DFT results

In experiments on MgNaH3 (Pnma), the volume is 11.39 Å³/atom (diffraction). We ran r²SCAN on orthorhombic perovskite MgNaH3 and found that its volume is 11.0 A^3/atom.
Experimentally, Sr2BN2F (Pnma) has a volume of 16.40 Å³/atom (diffraction). When Sr2BN2F in Pnma, orthorhombic is calculated with r²SCAN, the volume is 16.4 A^3/atom.
When AlSiCN in P3m1, trigonal (non-spin-polarized) is calculated with r²SCAN, the volume is 10.6 A^3/atom.
We ran r²SCAN+U on Mn2K3O8 in R-3m, rhombohedral and found that its volume is 15.4 A^3/atom.